Within r2SCAN meta-GGA, GaAl2N3 (space group I4/mmm, tetragonal) (under 20 GPa pressure) is found to have a length of lattice vector a of 2.838 angstrom, a lattice parameter c of 12.05 angstrom, a mass density of 5.668 g/cc, a mean NN distance of 1.978 angstrom, a min. N–1NN distance of 1.963 angstrom and a longest center-to-vertex distance in the N coordination polyhedron of 2.042 angstrom.
VTiCN (space group R3m, rhombohedral) (under 5 GPa pressure) was studied in r2SCAN meta-GGA, where its length of lattice vector a equals 2.947 angstrom, its lattice parameter c equals 14.52 angstrom, its mass density equals 5.691 g/cc, its mean NN distance equals 2.072 angstrom, its min. C–1NN distance equals 2.047 angstrom and its longest center-to-vertex distance in the C coordination polyhedron equals 2.095 angstrom.
Within HSE06 hybrid DFT, AlPO4 (space group P2_1, monoclinic) (-1.2% (001) biaxial strain) is found to have a length of lattice vector a of 5.021 angstrom, a lattice parameter b of 8.348 angstrom, a lattice parameter c of 5.134 angstrom, a mass density of 2.154 g/cc, a mean NN distance of 1.554 angstrom and a min. Al–1NN distance of 1.724 angstrom. Measurements on unstrained AlPO4 (rhombohedral) find a density of 2.56 g/cm³ (298 K).
Within r2SCAN meta-GGA, HfTiSi (space group P4/nmm) (+2.4% uniaxial strain along [110]) is found to have a length of lattice vector a of 3.798 angstrom, a lattice parameter c of 7.220 angstrom, a mass density of 8.115 g/cc, a mean NN distance of 2.686 angstrom, a min. Hf–1NN distance of 2.739 angstrom and a longest center-to-vertex distance in the Hf coordination polyhedron of 2.811 angstrom.
LiAuH2 (space group R-3m) (+3% uniaxial strain along [0001]) was studied in r2SCAN meta-GGA, where its length of lattice vector a equals 3.185 angstrom, its lattice parameter c equals 14.73 angstrom, its mass density equals 7.926 g/cc, its mean NN distance equals 1.740 angstrom, its min. H–1NN distance equals 1.651 angstrom and its longest center-to-vertex distance in the H coordination polyhedron equals 1.651 angstrom.
BeAg2GeTe3Se (space group P1, triclinic) (+1.5% (001) biaxial strain) was studied in HSE06 hybrid DFT, where its length of lattice vector a equals 6.250 angstrom, its lattice parameter b equals 6.349 angstrom, its lattice parameter c equals 7.054 angstrom, its mass density equals 5.728 g/cc, its mean NN distance equals 2.461 angstrom and its min. Ag–1NN distance equals 2.710 angstrom.
Within HSE06 hybrid DFT, Cs5AgCl4 (space group I4/mmm) is found to have a length of lattice vector a of 5.072 angstrom, a lattice parameter c of 35.88 angstrom, a mass density of 3.290 g/cc, a mean NN distance of 3.508 angstrom, a min. Ag–1NN distance of 3.586 angstrom and a longest center-to-vertex distance in the Ag coordination polyhedron of 3.772 angstrom.
PbO (space group I4/m, tetragonal) was studied in r2SCAN+rVV10, where its length of lattice vector a equals 10.19 angstrom, its lattice parameter c equals 3.454 angstrom, its mass density equals 8.261 g/cc, its mean NN distance equals 2.222 angstrom, its min. O–1NN distance equals 2.222 angstrom and its longest center-to-vertex distance in the O coordination polyhedron equals 2.232 angstrom. Experimentally, PbO (phase not stated) has a density of 9.53 g/cm³ (specific gravity; yellow lead oxide, sold as litharge).
Within HSE06 hybrid DFT, ZnInAsSe (space group R3m, rhombohedral) (-1% (0001) biaxial strain) is found to have a length of lattice vector a of 4.159 angstrom, a lattice parameter c of 20.54 angstrom, a mass density of 5.409 g/cc, a mean NN distance of 2.500 angstrom, a min. As–1NN distance of 2.446 angstrom and a longest center-to-vertex distance in the As coordination polyhedron of 2.571 angstrom.
Within r2SCAN meta-GGA, NiAg5 (space group Cmmm, orthorhombic) (-0.75% (001) biaxial strain) is found to have a length of lattice vector a of 4.024 angstrom, a lattice parameter b of 11.85 angstrom, a lattice parameter c of 4.037 angstrom, a mass density of 10.32 g/cc, a mean NN distance of 2.778 angstrom and a min. Ag–1NN distance of 2.777 angstrom.
ordered In0.25Ga0.75P0.5Sb0.5 (space group C2, monoclinic) was studied in r2SCAN meta-GGA, where its length of lattice vector a equals 13.05 angstrom, its lattice parameter b equals 5.902 angstrom, its lattice parameter c equals 5.912 angstrom, its mass density equals 5.120 g/cc, its mean NN distance equals 2.469 angstrom and its angle β between the conventional lattice vectors a and c equals 116.3 deg.
Pt2NiCuAl2 (space group R3m, rhombohedral) was studied in r2SCAN meta-GGA, where its length of lattice vector a equals 4.027 angstrom, its lattice parameter c equals 20.63 angstrom, its mass density equals 9.739 g/cc, its mean NN distance equals 2.473 angstrom, its min. Al–1NN distance equals 2.456 angstrom and its longest center-to-vertex distance in the Al coordination polyhedron equals 2.544 angstrom.
Within HSE06 hybrid DFT, KCoO2 (space group P4/nmm, tetragonal) (remark: not the ground state) is found to have a length of lattice vector a of 3.806 angstrom, a lattice parameter c of 8.003 angstrom, a mass density of 3.725 g/cc, a mean NN distance of 2.047 angstrom, a min. O–1NN distance of 1.720 angstrom and a longest center-to-vertex distance in the O coordination polyhedron of 2.041 angstrom. As measured, KCoO2 (P4/nmm) has a = 3.81, c = 7.91 Å (tetragonal, powder diffraction) and a density of 3.65 g/cm³ (tetragonal, powder, directly measured, not X-ray density).
Within r2SCAN+D3(BJ), ZrVBr6 (space group P-31m) (at 3 GPa) is found to have a length of lattice vector a of 6.271 angstrom, a lattice parameter c of 6.189 angstrom, a mass density of 4.896 g/cc, a mean NN distance of 2.583 angstrom, a min. Zr–1NN distance of 2.616 angstrom and a longest center-to-vertex distance in the Zr coordination polyhedron of 2.616 angstrom.
Within HSE06 hybrid DFT, Al7As5Sb2 (space group R3m, rhombohedral) is found to have a length of lattice vector a of 4.117 angstrom, a lattice parameter c of 70.67 angstrom, a mass density of 3.875 g/cc, a mean NN distance of 2.493 angstrom, a min. Al–1NN distance of 2.462 angstrom and a longest center-to-vertex distance in the Al coordination polyhedron of 2.658 angstrom.
2H-WSe2 (space group P6_3/mmc, hexagonal) was studied in r2SCAN+D3(BJ), where its length of lattice vector a equals 3.299 angstrom, its lattice parameter c equals 13.07 angstrom, its mass density equals 9.210 g/cc, its mean NN distance equals 2.530 angstrom, its min. W–1NN distance equals 2.530 angstrom and its longest center-to-vertex distance in the W coordination polyhedron equals 2.530 angstrom. As measured, it has a = 3.282, c = 12.96 Å (2H hexagonal, quoted from earlier work) and a density of 9 g/cm³ (hexagonal).
Within HSE06+D3, HfSeH2 (space group R-3m) (-1% biaxial strain in the (0001) plane) is found to have a length of lattice vector a of 3.421 angstrom, a lattice parameter c of 29.40 angstrom, a mass density of 8.675 g/cc, a mean NN distance of 2.169 angstrom, a min. Se–1NN distance of 2.626 angstrom and a longest center-to-vertex distance in the Se coordination polyhedron of 2.826 angstrom.
Li2SrSnTe2Se2 (space group Fmm2, orthorhombic) was studied in DFT (PBEsol), where its length of lattice vector a equals 9.872 angstrom, its lattice parameter b equals 10.63 angstrom, its lattice parameter c equals 8.303 angstrom, its mass density equals 4.826 g/cc and its mean NN distance equals 2.715 angstrom.
MoN2 (space group P-6m2) (at 5 GPa) was studied in r2SCAN meta-GGA, where its length of lattice vector a equals 2.892 angstrom, its lattice parameter c equals 3.871 angstrom, its mass density equals 7.340 g/cc, its mean NN distance equals 1.619 angstrom, its min. N–1NN distance equals 1.389 angstrom and its longest center-to-vertex distance in the N coordination polyhedron equals 1.389 angstrom.
HfSn2PtS8 (space group C2/m, monoclinic) was studied in HSE06 hybrid DFT, where its length of lattice vector a equals 12.48 angstrom, its lattice parameter b equals 7.386 angstrom, its lattice parameter c equals 7.122 angstrom, its mass density equals 5.276 g/cc, its mean NN distance equals 2.459 angstrom and its angle β between the conventional lattice vectors a and c equals 123.7 deg.
Ta2NbIr (space group Fm-3m, cubic) was studied in r2SCAN meta-GGA, where its length of lattice vector a equals 6.437 angstrom, its mass density equals 16.12 g/cc and its mean NN distance equals 2.787 angstrom.
Within HSE06 hybrid DFT, ordered In0.4Al0.6Sb (space group I-4m2, tetragonal) (under 1 GPa pressure) is found to have a length of lattice vector a of 4.439 angstrom, a lattice parameter c of 31.37 angstrom, a mass density of 4.940 g/cc, a mean NN distance of 2.693 angstrom and a ⟨d⟩ from the Sb site to its 4 NNs of 2.719 angstrom.
Within r2SCAN meta-GGA, marcasite FeS2 (space group Pnnm, orthorhombic) (under 4 GPa pressure) is found to have a length of lattice vector a of 4.392 angstrom, a lattice parameter b of 5.360 angstrom, a lattice parameter c of 3.352 angstrom, a mass density of 5.049 g/cc, a mean NN distance of 2.196 angstrom and a min. S–1NN distance of 2.189 angstrom. Experimentally, FeS2 (Pnnm) has a = 4.445, b = 5.425, c = 3.386 Å (diffraction, on the paper's own axes). Experimentally, FeS2 (marcasite, Pnnm) at ambient pressure has a density of 4.92 g/cm³ (specific gravity).
PdO2 (space group P6_3mc, hexagonal) (+0.5% (0001) biaxial strain) was studied in r2SCAN+D3(BJ), where its length of lattice vector a equals 3.071 angstrom, its lattice parameter c equals 8.357 angstrom, its mass density equals 6.734 g/cc, its mean NN distance equals 2.016 angstrom, its min. Pd–1NN distance equals 2.016 angstrom and its longest center-to-vertex distance in the Pd coordination polyhedron equals 2.016 angstrom. As measured, unstrained PdO2 (rutile, P42/mnm) has a density of 7.44 g/cm³ (powder, pycnometric).
MgAu2O4 (space group I41/a) was studied in r2SCAN meta-GGA, where its length of lattice vector a equals 5.697 angstrom, its lattice parameter c equals 10.21 angstrom and its mass density equals 9.663 g/cc.
SrCuAgGeS3Se (space group P1, triclinic) was studied in DFT (PBEsol), where its length of lattice vector a equals 6.045 angstrom, its lattice parameter b equals 6.067 angstrom, its lattice parameter c equals 6.072 angstrom, its mass density equals 4.965 g/cc and its mean NN distance equals 2.385 angstrom.
wurtzite GaP (space group P63mc) (+1.5% biaxial strain in the (11-20) plane) was studied in r2SCAN meta-GGA, where its length of lattice vector a equals 3.879 angstrom, its lattice parameter c equals 6.431 angstrom, its mass density equals 4.036 g/cc, its mean NN distance equals 2.368 angstrom, its min. P–1NN distance equals 2.368 angstrom and its longest center-to-vertex distance in the P coordination polyhedron equals 2.397 angstrom. Experimentally, GaP (P63mc) has a = 3.839, c = 6.34 Å (nanostructure, powder X-ray diffraction). Experimentally, unstrained GaP (F-43m) has a density of 4.125 g/cm³ (polycrystal, pycnometer).
ordered Cd0.2Zn0.8Se0.8Te0.2 (space group Imm2, orthorhombic) (under 1.5 GPa pressure) was studied in HSE06 hybrid DFT, where its length of lattice vector a equals 4.104 angstrom, its lattice parameter b equals 4.123 angstrom, its lattice parameter c equals 29.23 angstrom, its mass density equals 5.490 g/cc, its mean NN distance equals 2.496 angstrom and its min. Se–1NN distance equals 2.464 angstrom.
Within r2SCAN meta-GGA, Al2B3P4Sb (space group R3m, rhombohedral) is found to have a length of lattice vector a of 3.574 angstrom, a lattice parameter c of 44.63 angstrom, a mass density of 3.351 g/cc and a mean NN distance of 2.117 angstrom.
YNiAl5 (space group P4/mmm) was studied in r2SCAN meta-GGA, where its length of lattice vector a equals 4.201 angstrom, its lattice parameter c equals 6.806 angstrom, its mass density equals 3.905 g/cc and its mean NN distance equals 2.615 angstrom.
Within r2SCAN+D3(BJ), Pt3S4Te2 (space group C2/m, monoclinic) is found to have a length of lattice vector a of 6.374 angstrom, a lattice parameter b of 11.08 angstrom, a lattice parameter c of 5.592 angstrom, a mass density of 8.167 g/cc, a mean NN distance of 2.462 angstrom and an angle β between the conventional lattice vectors a and c of 94.00 deg.
Within r2SCAN meta-GGA, ordered Ba0.5Ca0.5AgSn (space group Imm2, orthorhombic) (-1.5% (100) biaxial strain) is found to have a length of lattice vector a of 4.972 angstrom, a lattice parameter b of 7.828 angstrom, a lattice parameter c of 8.340 angstrom, a mass density of 6.452 g/cc, a mean NN distance of 2.985 angstrom and a min. Sn–1NN distance of 2.828 angstrom.